DFT results

Formula & Symmetry & Case & Functional & Remark & Result & experiment \\
\hline
gallium aluminum nitride GaAlN2 & P3m1, #156 & neutral missing nitrogen atom (next to 1 Al and 3 Ga), relative to the pure elements, supercell of 32 atoms & PET-OMat-S+D3(BJ) (machine-learned potential) & - & formation enthalpy 3.4 eV & - \\
WMoS3Te & P-6m2, #187 & substitutional arsenic impurity at the sulfur site (site 1 of 3), sublattice concentration 1/18 & PET-OMat-S (machine-learned potential) & doubtful: it includes the strain energy of another functional's geometry & substitutional energy 1.5 eV & - \\
cobalt (Co) & Fm-3m, #225 & platinum substitutional, sublattice concentration 1/27 & SevenNet-l3i5 (machine-learned potential) & - & substitutional energy -0.2 eV & - \\
rock-salt hafnium mononitride & - & (001)-oriented surface, slab thickness = 11.3 Å & WC & - & calculated band gap 0.0 eV & bulk HfN (Fm-3m): band gap = 0 eV (a metal, no gap) \\
Mo2SeTe3 & P3m1, #156 & neutral missing tellurium atom (site 3 of 3), relative to the pure elements, supercell of 24 atoms & MACE-MPA-0 (machine-learned potential) & doubtful: it includes the strain energy of another functional's geometry & formation enthalpy 2.1 eV & - \\
Pb2HfRuO6 & P4/mmm & - & PBE & doubtful & magnetization M 0.2 Bohr magnetons per atom & - \\
Li2FCl & P3m1, #156 & (11-20)-oriented surface, slab thickness = 7.1 Å & optB88-vdW & - & E_vac − E_CBM 1.9 eV & - \\
2H-tin(IV) sulfide & P-3m1, #164 & ultrathin sheet, 1-layer & B3LYP & - & calculated minimum direct band gap 3.027 eV & bulk SnS2 (CdI2 type, P-3m1): smallest direct gap = 2.88 eV (single crystal, forbidden direct transitions, optical absorption) \\
Sb6SSe2Te6 & Cm, #8 & ultrathin sheet, thickness of 2 layers & r²SCAN+D3(BJ) & doubtful & E_vac − E_VBM 4.5 eV & - \\
intermetallic Li2AgCd & F-43m, #216 & - & SevenNet-0 (machine-learned potential) & - & Voigt–Reuss–Hill shear modulus 7.69 GPa; Hill Young's modulus EH 21.63 GPa; second-order elastic constant C11 41.62 GPa; second-order elastic constant C12 36.62 GPa; second-order elastic constant C44 15.59 GPa; Voigt-Reuss-Hill Poisson ratio ν_VRH 0.406 & - \\
tellurium-I & - & (0001)-oriented surface, slab thickness = 21.8 Å & r²SCAN+rVV10 & doubtful: it includes the strain energy of another functional's geometry & specific surface energy 0.6 J/m2 & - \\
TaNbV2O10 & Pm & neutral V vacancy (4-fold site), 28-atom cell, from the pure elements & PBE & - & formation enthalpy 12.7 eV & - \\
ThCr2Si2-type SrCo2P2 & I4/mmm & (101) surface, 3.5 Å film & PBEsol & - & largest local spin magnetic moment μ_spin 0.630 Bohr magnetons & - \\
IrPtAl3 & P3m1 & (11-20) surface, 6.3 Å film & PBE & - & specific surface energy 1.5 J/m2 & - \\
magnesium orthosilicate (Mg2SiO4) & P-3m1, #164 & - & HSE06@PBE & - & calculated widest gap in the density of states around EF 6.599 eV; calculated occupied-unoccupied gap 6.599 eV & Mg2SiO4 (forsterite, Pnma): band gap = 8.8 eV (298 K, approximate value) \\
MgCd3Se2Te2 & P3m1, #156 & - & PBE & - & ΔEf -0.7 eV atom⁻¹ & - \\
Li2ZnCdP2 & P-4m2 & Sn substituting for P, 12.5% Sn & PBE+D3 & doubtful & net spin magnetization integrated over the cell 0.001 Bohr magnetons; largest local spin magnetic moment μ_spin 0.000 Bohr magnetons & - \\
alpha-magnesium metal & - & neutral hydrogen interstitial defect, relative to the pure elements, supercell of 36 atoms & r²SCAN & - & formation enthalpy 0.1 eV & - \\
yttrium germanide YGe3 & Cmcm, #63 & (001)-oriented surface, slab thickness = 9.7 Å & PBEsol & - & electron work function 4.0 eV & - \\
lanthanum telluride La8Te & P-62m, #189 & - & PBEsol & - & density of states within about 0.4 eV of the Fermi energy 1.401 states/eV per atom & - \\
In2SeS & P-3m1, #164 & ultrathin sheet, 1-layer & PBEsol+D3(BJ) & doubtful: it includes the strain energy of another functional's geometry & ΔEf -0.4 eV atom⁻¹ & - \\
In3Al2GaZn3O12 & Cm, #8 & - & PBE & - & ΔEf -1.9 eV atom⁻¹ & - \\
Sn3S2Se4 & P3m1, #156 & - & PBE+D3 & doubtful: it includes the strain energy of another functional's geometry & ΔEf -0.4 eV atom⁻¹ & - \\
potassium tantalum niobium oxide K2TaNbO6 & P4mm, #99 & substitutional ruthenium impurity at the tantalum site, sublattice concentration 1/4 & PBE & doubtful & largest local spin magnetic moment μ_spin 1.760 Bohr magnetons & - \\
w-boron nitride & - & (11-20)-oriented surface, slab thickness = 3.8 Å & PBE & - & E_vac − E_CBM 4.0 eV & BN (cubic, F-43m): electron affinity = -0.3 eV \\
α-molybdenum(VI) oxide & Pnma, #62 & ultrathin sheet, 1-layer & GLLB-SC & - & me* 0.69 m_e & - \\
strontium hydride (SrH2) & - & (001)-cut slab, roughly 14 Å in thickness, outermost H sites occupied by F & r²SCAN+D4 & - & E_vac − E_CBM 0.8 eV & - \\
Zr2CN & P4/mmm & (110) surface, 4.7 Å film & PBE & - & specific surface energy 1.6 J/m2 & - \\
intermetallic TaMn2Al & Fm-3m, #225 & (110)-oriented surface, slab thickness = 8.4 Å & PBEsol & - & mean nearest-neighbour (NN) spacing 2.530 Å; film thickness measured between the outermost atomic centers 6.453 Å; smallest interatomic separation 2.496 Å & - \\
tantalum molybdenum selenide TaMoSe4 & - & neutral missing tantalum atom in a sheet, relative to the pure elements, supercell of 36 atoms & PBE & - & formation enthalpy 5.0 eV & - \\
titanium tantalum carbide TiTaC & Imma, #74 & - & PBE & doubtful: the average over energy may be far from the value at the Fermi level itself, and can even change the other way & density of states within about 0.4 eV of the Fermi energy 0.632 states/eV per atom & - \\
intermetallic Ti2HgSn & Pmmm, #47 & - & PBEsol & - & ΔEf -0.3 eV atom⁻¹ & - \\